Computed values

PET-MAD-S 1.6 (machine-learned potential) run on SnGe3Si2N8 in C2 finished: ΔH_f = -0.4 eV per atom
Stillinger-Weber (force field) run on HgCdS2 in P3m1, no. 156, keeping the CdHgSe2 lattice finished: G_H = 29.19 GPa, Young's modulus (Voigt–Reuss–Hill average) = 72.18 GPa, elastic stiffness coefficient c11 = 86.67 GPa, elastic stiffness coefficient c12 = 26.93 GPa, elastic stiffness coefficient c13 = 23.05 GPa, elastic stiffness coefficient c33 = 91.08 GPa
SCAN run on CoPtB2 in P21/m, no. 11, keeping the FeCoB2 lattice finished: density of electronic states g(E) within roughly 0.2 eV on either side of the Fermi level = 0.494 states/eV per atom
HSE06@PBE run on H4AsF in P63mc finished: calculated band gap E_g = 6.0 eV
PBEsol run on Li2H6SeSO10 in P1, no. 1, (010) in-plane biaxial strain of +1.6%, no out-of-plane cell relaxation finished: energy relative to the unstrained structure = 1.064 meV/atom, average in-plane stress (tensile positive) = 1.057 GPa
LDA run on Nb5Hf3N8 in Pmm2, no. 25 finished: calculated band gap E_g = 0.0 eV
PBEsol run on W4Ta in C2/m, no. 12, biaxially strained by +1.2% in the (001) plane finished: atomic volume = 16 A^3/atom
PET-MAD-S 1.6 (machine-learned potential) run on NbNaS2 in P63/mmc, no. 194, biaxially strained by -1.2% in the (10-10) plane finished: atomic volume = 18 A^3/atom; vs observed: unstrained NbNaS2 (P63/mmc): volume 17.81 Å³/atom (diffraction)